With PET-OMAD-S (machine-learned potential), we obtain for zinc blende boron phosphide (F-43m, no. 216) (-1.5% biaxial strain in the (111) plane) an average volume per atom of 11 Å^3/atom. When unstrained BP (F-43m) is measured, the volume is 11.68 Å³/atom (diffraction).
With AM05, we obtain for HgAl2S4 (I-4) (on the lattice of HgGa2S4) a calculated E_gap of 2.1 eV.